First-principles data

When NbTiC2 (space group P4/mmm) (pressurized to 4.5 GPa) is calculated with DFT (PBE), the N(E) within ~0.2 eV of EF is 0.320 states/eV per atom and the average Fermi velocity is 6.270 10⁵ m/s.

We ran r2SCAN meta-GGA on hcp platinum (space group P6_3/mmc) and found that its N(E) within ~0.2 eV of EF is 1.686 states/eV per atom and its average Fermi velocity is 4.159 10⁵ m/s.

We ran LDA+SOC on WMo2 (space group P-3m1) (+1% biaxial strain in the (0001) plane) and found that its N(E) within ~0.2 eV of EF is 0.587 states/eV per atom and its average Fermi velocity is 7.092 10⁵ m/s.

When NbTa (space group P2_1/m) is calculated with DFT (PBEsol), the N(E) within ~0.2 eV of EF is 1.340 states/eV per atom and the average Fermi velocity is 4.290 10⁵ m/s.

When Ru3CN2 (space group Amm2) is calculated with r2SCAN meta-GGA, the N(E) within ~0.2 eV of EF is 0.597 states/eV per atom.

We ran DFT-LDA on Ga2TaScAs2 (space group F222) and found that its N(E) within ~0.2 eV of EF is 0.388 states/eV per atom.

We ran DFT-LDA on rutile CrO2 (space group P42/mnm) (+0.5% uniaxial strain along [001]) and found that its N(E) within ~0.2 eV of EF is 0.251 states/eV per atom, its electron spin polarization in an energy window around EF is 99.36 % and its highest spin moment of any atom is 1.954 Bohr magnetons.

When Mn2BaSb2 (space group I4/mmm) (uniaxial strain ∥ [110]: +2.4%) is calculated with DFT (PBE) (remark: not the ground state), the N(E) within ~0.2 eV of EF is 0.849 states/eV per atom, the electron spin polarization in an energy window around EF is -42.91 % and the highest spin moment of any atom is 3.444 Bohr magnetons. In experiments on unstrained Mn2BaSb2 (tetragonal ThCr2Si2-type, I4/mmm), the ordered moment is 3.83 μB (single crystal, for Mn, 6 K, single-crystal neutron diffraction).

We ran r2SCAN meta-GGA on Nb2CP (space group P6_3/mmc) and found that its N(E) within ~0.2 eV of EF is 0.314 states/eV per atom.

When MoNbTe4 (space group P-6m2) is calculated with DFT-LDA, the N(E) within ~0.2 eV of EF is 0.568 states/eV per atom.

When TaNb3P4 (space group R-3m) is calculated with optB88-vdW, the N(E) within ~0.2 eV of EF is 0.760 states/eV per atom.

We ran PW91 on RuPtGeSi (space group Pm) (remark: doubtful) and found that its N(E) within ~0.2 eV of EF is 0.133 states/eV per atom.

When TaWZrC3 (space group P3m1) is calculated with r2SCAN meta-GGA, the N(E) within ~0.2 eV of EF is 0.331 states/eV per atom.

When HfTi2N3 (space group I4/mmm) is calculated with DFT (PBE), the N(E) within ~0.2 eV of EF is 0.366 states/eV per atom.

We ran PW91 on V2Ta2CN3 (space group P-6m2) (remark: doubtful) and found that its N(E) within ~0.2 eV of EF is 0.541 states/eV per atom.

When B2 RuTi (space group Pm-3m) is calculated with PBE+SOC, the N(E) within ~0.2 eV of EF is 0.269 states/eV per atom and the average Fermi velocity is 6.614 10⁵ m/s.

We ran DFT (PBE) on GaAuTe2 (space group R-3m) (pressurized to 1 GPa) and found that its N(E) within ~0.2 eV of EF is 0.514 states/eV per atom and its average Fermi velocity is 8.285 10⁵ m/s.

We ran DFT (PBE) on Co2Ir (space group P-3m1) (uniaxial strain ∥ [0001]: -2.4%) (remark: not the ground state) and found that its N(E) within ~0.2 eV of EF is 1.299 states/eV per atom, its average Fermi velocity is 3.301 10⁵ m/s, its electron spin polarization in an energy window around EF is -16.11 % and its highest spin moment of any atom is 1.614 Bohr magnetons.

We ran DFT (PBEsol) on gallium antimonide (space group P4/mmm) (lattice parameters set to AlSb values) and found that its N(E) within ~0.2 eV of EF is 0.516 states/eV per atom and its average Fermi velocity is 13.13 10⁵ m/s.

When C11b molybdenum disilicide (-1.5% (110) biaxial strain) is calculated with r2SCAN meta-GGA, the N(E) within ~0.2 eV of EF is 0.069 states/eV per atom.

When ZrSi (space group Fm-3m) is calculated with DFT-LDA, the N(E) within ~0.2 eV of EF is 0.244 states/eV per atom, the average Fermi velocity is 4.581 10⁵ m/s, the Voigt–Reuss–Hill shear modulus is 51.06 GPa, the aggregate Young's modulus Y (VRH) is 135.1 GPa, the C11 is 306.8 GPa and the C12 is 37.06 GPa.

We ran DFT-LDA on VTi2Hf2N5 (space group R3m) and found that its N(E) within ~0.2 eV of EF is 0.427 states/eV per atom.

When Mo3Co (space group Pm-3n) is calculated with vdW-DF-C09, the N(E) within ~0.2 eV of EF is 1.252 states/eV per atom, the electron spin polarization in an energy window around EF is -19.93 % and the highest spin moment of any atom is 0.754 Bohr magnetons.

We ran r2SCAN meta-GGA on MoWGeSi3 (space group Amm2) (uniaxial strain ∥ [010]: -0.75%) (remark: doubtful) and found that its N(E) within ~0.2 eV of EF is 0.084 states/eV per atom.

We ran vdW-DF-cx on Ge3C (space group P-4m2) (remark: doubtful) and found that its N(E) within ~0.2 eV of EF is 0.090 states/eV per atom.

We ran DFT-LDA on Ta2PdS2Se4 (space group C2/m) and found that its N(E) within ~0.2 eV of EF is 0.196 states/eV per atom.

We ran DFT (PBEsol) on CeAuSn (space group P63mc) (+2% uniaxial strain along [0001], other dimensions held) (remark: doubtful) and found that its N(E) within ~0.2 eV of EF is 2.119 states/eV per atom.

We ran RPBE on beta-strontium disilicide (+1.5% (110) biaxial strain) and found that its N(E) within ~0.2 eV of EF is 0.337 states/eV per atom, its energy difference ΔE with respect to the unstrained lattice is 4.004 meV per atom and its mean in-plane stress σ∥ (positive = tensile) is 1.694 GPa.

When a sheet of HfSn3Se8 (-2% biaxial strain in its plane) is calculated with DFT (PBEsol) (remark: doubtful), the N(E) within ~0.2 eV of EF is 0.106 states/eV per atom.

We ran r2SCAN meta-GGA on MoTaC2 (space group P4/mmm) and found that its N(E) within ~0.2 eV of EF is 0.445 states/eV per atom, its average Fermi velocity is 7.161 10⁵ m/s, its Voigt–Reuss–Hill shear modulus is 197.5 GPa, its aggregate Young's modulus Y (VRH) is 496.8 GPa, its C11 is 593.9 GPa and its C12 is 264.6 GPa.

When Zr5Al2C3 (space group R-3m) (-4.5% biaxial strain in the (0001) plane) is calculated with DFT (PBEsol), the N(E) within ~0.2 eV of EF is 0.401 states/eV per atom, the energy difference ΔE with respect to the unstrained lattice is 74.70 meV per atom and the mean in-plane stress σ∥ (positive = tensile) is -16.66 GPa.

We ran DFT-LDA on ZnNiTa6 (space group Pm-3) and found that its N(E) within ~0.2 eV of EF is 1.382 states/eV per atom.